Computed values

* Zn2AsI (R3m): WC (remark: without LO-TO splitting) highest optical phonon frequency at Γ 266 cm^-1
* V2CN (P4/mmm), -1.6% equibiaxial strain in (110): GFN1-xTB (tight binding) (remark: without LO-TO splitting) highest optical phonon frequency at Γ 539 cm^-1
* W-Mo compound WMo2 (P-3m1), uniaxial [0001] strain of +3%, laterally clamped: PET-OMat-S (machine-learned potential) (remark: without LO-TO splitting) highest optical phonon frequency at Γ 222 cm^-1
* hafnium zirconium chromium nitride (HfZr2CrN4) (P4mm): MACE-MPA-0 (machine-learned potential) (remark: not the ground state; without LO-TO splitting) highest optical phonon frequency at Γ 594 cm^-1
* Si2GeSn (P-4m2), -3% uniaxial strain along [001], other dimensions held: GFN1-xTB (tight binding) (remark: without LO-TO splitting) highest optical phonon frequency at Γ 366 cm^-1
* W (P63/mmc): PW91 (remark: without LO-TO splitting) highest optical phonon frequency at Γ 207 cm^-1
* CdGeN2 (P3m1): DFT-PBE (remark: without LO-TO splitting) highest optical phonon frequency at Γ 785 cm^-1
* Ge3Si5 (P3m1), -1.5% biaxial strain in the (0001) plane, other dimensions held: DFT-PBEsol (remark: without LO-TO splitting) highest optical phonon frequency at Γ 501 cm^-1
* Au-In-Bi compound Au4InBi (R3), ε_[0001] = +3%, uniaxial: DFT (LDA) (remark: without LO-TO splitting) highest optical phonon frequency at Γ 213 cm^-1
* rutile HfO2: DFT-PBEsol (remark: without LO-TO splitting) highest optical phonon frequency at Γ 799 cm^-1; vs experiment: HfO2 (P21/c): highest zone-centre phonon = 773 cm⁻¹ (Raman scattering)
* Pd-Zn compound PdZn (Pm-3m), in the AuZn lattice: PET-MAD-S 1.6 (machine-learned potential) (remark: without LO-TO splitting) highest optical phonon frequency at Γ 136 cm^-1
* ReSSe, sheet: DFT-PBEsol (remark: without LO-TO splitting) highest optical phonon frequency at Γ 380 cm^-1
* 1T-HfSe2 (P-3m1): rev-vdW-DF2 (remark: without LO-TO splitting) highest optical phonon frequency at Γ 212 cm^-1
* lanthanum lutetium oxide (LaLuO3) (P21/m): DFT-PBEsol (remark: without LO-TO splitting) highest optical phonon frequency at Γ 548 cm^-1
* BAs (P63/mmc), +1% biaxial strain in the (0001) plane, other dimensions held: GFN1-xTB (tight binding) (remark: without LO-TO splitting) highest optical phonon frequency at Γ 803 cm^-1; vs experiment: unstrained BAs (zinc blende, F-43m): highest zone-centre phonon = 698 cm⁻¹ (single crystal, 294 K, Raman spectroscopy)
* cesium lithium tantalum oxide (CsLiTa2O6) (Fm-3m): DFT-PBEsol (remark: without LO-TO splitting) highest optical phonon frequency at Γ 876 cm^-1
* SnSiO4 (Cmmm), +2.4% equibiaxial strain in (010): rigid-ion Morse (force field) (remark: without LO-TO splitting) highest optical phonon frequency at Γ 901 cm^-1
* strontium zirconium tin sulfide (Sr2ZrSnS6) (P-3m1): SevenNet-0 (machine-learned potential) (remark: without LO-TO splitting) highest optical phonon frequency at Γ 343 cm^-1
* gallium aluminum oxide (GaAlO3) (R3c), ε_[0001] = -3%, uniaxial: DFT-PBE (remark: without LO-TO splitting) highest optical phonon frequency at Γ 703 cm^-1
* GeSc2Te4 (I-4m2): PET-MAD-S 1.6 (machine-learned potential) (remark: without LO-TO splitting) highest optical phonon frequency at Γ 219 cm^-1
* VWCO (P3m1): DFT-PBE (remark: without LO-TO splitting) highest optical phonon frequency at Γ 797 cm^-1
* Li6O2ClBr (P4/mmm): DFT-PBEsol (remark: without LO-TO splitting) highest optical phonon frequency at Γ 566 cm^-1
* scandium aluminum oxide (ScAlO3) (C2/m): DFT-PBEsol (remark: without LO-TO splitting) highest optical phonon frequency at Γ 772 cm^-1
* In2SeS (R3m), +0.75% equibiaxial strain in (0001): PET-OMAD-S+D3(BJ) (machine-learned potential) (remark: without LO-TO splitting) highest optical phonon frequency at Γ 264 cm^-1